Calculated properties

LaPb3Rh [I4mm]; PBEsol; density of states within about 0.2 eV of the Fermi level 0.378 states/eV per atom; Drude plasma energy (mean over directions) 3.121 eV; Drude plasma energy (in the basal plane) 3.130 eV; Drude plasma energy (along c) 3.103 eV; resistivity times mean free path, ρλ (mean over directions) 26.48 10⁻¹⁶ Ω m²; resistivity times mean free path, ρλ (in the basal plane) 27.02 10⁻¹⁶ Ω m²
Co2RuSi6 [P-3m1]; r²SCAN; density of states within about 0.2 eV of the Fermi level 0.318 states/eV per atom
HfMo2N4V [Pmm2]; r²SCAN; density of states within about 0.2 eV of the Fermi level 0.309 states/eV per atom
IrMn [P4/mmm]; PBE; density of states within about 0.2 eV of the Fermi level 0.911 states/eV per atom; mean Fermi velocity 5.150 10⁵ m/s; spin polarisation near the Fermi level 16.89 %
AsBInSb [R3m], at 1 GPa; PBEsol; density of states within about 0.2 eV of the Fermi level 0.344 states/eV per atom; mean Fermi velocity 9.000 10⁵ m/s
NbO6PbSr2 [I4/m]; PBEsol; density of states within about 0.2 eV of the Fermi level 0.207 states/eV per atom
Sn2NCl [P-4m2]; r²SCAN; density of states within about 0.2 eV of the Fermi level 0.244 states/eV per atom; mean Fermi velocity 4.188 10⁵ m/s
Fe2HfMgPt2 [Imm2], -1% biaxial strain in the (001) plane; PBE; density of states within about 0.2 eV of the Fermi level 0.730 states/eV per atom; spin polarisation near the Fermi level -30.34 %; largest spin moment on one atom 2.392 μB; energy relative to the unstrained cell 2.611 meV/atom; mean in-plane stress, positive in tension -2.590 GPa
In2O (indium suboxide) [Pn-3m]; PBEsol; density of states within about 0.2 eV of the Fermi level 0.522 states/eV per atom
Co2H2Th [P6/mmm]; PBEsol; density of states within about 0.2 eV of the Fermi level 0.667 states/eV per atom
Fe3Mn [P4/mmm]; LDA (VWN); density of states within about 0.2 eV of the Fermi level 1.118 states/eV per atom; mean Fermi velocity 2.379 10⁵ m/s; spin polarisation near the Fermi level 40.80 %; largest spin moment on one atom 2.254 μB
NbO6Sr2Ti [P4/mmm], +1.5% biaxial strain in the (001) plane; revTPSS; density of states within about 0.2 eV of the Fermi level 0.220 states/eV per atom
Lu3N4Zr [Pm-3m]; PBE (remark: doubtful); density of states within about 0.2 eV of the Fermi level 0.133 states/eV per atom
CsZrCl3 [P63/mmc]; PW91; density of states within about 0.2 eV of the Fermi level 0.452 states/eV per atom
Ge2Si3C3Sn2 [R3m]; r2SCAN+rVV10 (remark: doubtful); density of states within about 0.2 eV of the Fermi level 0.137 states/eV per atom
hcp yttrium, at 8 GPa; WC; density of states within about 0.2 eV of the Fermi level 1.804 states/eV per atom; mean Fermi velocity 2.692 10⁵ m/s
rocksalt zirconium nitride [Fm-3m]; PBE; density of states within about 0.2 eV of the Fermi level 0.334 states/eV per atom; mean Fermi velocity 10.22 10⁵ m/s
CaZrTe3 [P63/mmc]; PBE (remark: doubtful); density of states within about 0.2 eV of the Fermi level 0.459 states/eV per atom
L12 FePd3; PBEsol; density of states within about 0.2 eV of the Fermi level 0.940 states/eV per atom; mean Fermi velocity 2.724 10⁵ m/s; spin polarisation near the Fermi level -51.14 %; shear modulus (Hill average) 78.74 GPa; Young's modulus (Hill average) 208.8 GPa; elastic constant C11 264.3 GPa; vs experiment: C11 206 GPa (L12 ordered (Cu3Au type), 80 K)
GeSc2Te4 [R3m]; rev-vdW-DF2; density of states within about 0.2 eV of the Fermi level 0.224 states/eV per atom
L10 PtZn [P4/mmm], +0.5% biaxial strain in the (001) plane; WC; density of states within about 0.2 eV of the Fermi level 0.217 states/eV per atom; mean Fermi velocity 11.10 10⁵ m/s
Ir2Cu [I4/mmm], on the lattice of Co2Cu; PBEsol; density of states within about 0.2 eV of the Fermi level 1.172 states/eV per atom; mean Fermi velocity 4.317 10⁵ m/s
GeSi3W2 [Amm2], +3% biaxial strain in the (100) plane; r²SCAN; density of states within about 0.2 eV of the Fermi level 0.112 states/eV per atom
Cu5La [P6/mmm], on the lattice of LaPd5; PBE (remark: doubtful); density of states within about 0.2 eV of the Fermi level 0.636 states/eV per atom